First-principles data

ordered Mg0.5Zn0.5S0.75Te0.25 (space group R3m), +0.75% isotropic strain within the (0001) plane by HSE06 => volume 23.9 Å³/atom
TlMgRhI6 (space group P312) by PBEsol => volume 36.6 Å³/atom
ordered InP0.75Sb0.25 (space group Amm2) by PBEsol => volume 27.6 Å³/atom
MgCdZn2S4 (space group P-42m), +2% biaxial strain in the (001) plane by mBEEF => volume 22.3 Å³/atom
Zr3Hf2AlC2 (space group P3m1) by PBEsol => volume 17.3 Å³/atom
CdNbNi2 (space group P4/mmm) by PBEsol => volume 14.1 Å³/atom
BaKAuF6 (space group C2) by PBEsol (remark: doubtful: it relaxed to a cell whose proportions differ from the given one's by over 8%) => volume 19.0 Å³/atom
InSbSSe2 (space group P3m1) by HSE06+D3(BJ) => volume 24.0 Å³/atom
B20 rhenium monosilicide by r2SCAN+SOC => volume 13.6 Å³/atom; vs experimental value: volume 13.61 Å³/atom (diffraction)
Ni3In2Se2 (space group R-3m) by SevenNet-0 (machine-learned potential) => volume 17.7 Å³/atom
barium zinc tungstate (space group Fm-3m) by PET-MAD-S 1.6 (machine-learned potential) => volume 13.4 Å³/atom; vs experimental value: volume 13.37 Å³/atom (diffraction)
AgInSn (space group Pmc21) by r2SCAN => volume 23.3 Å³/atom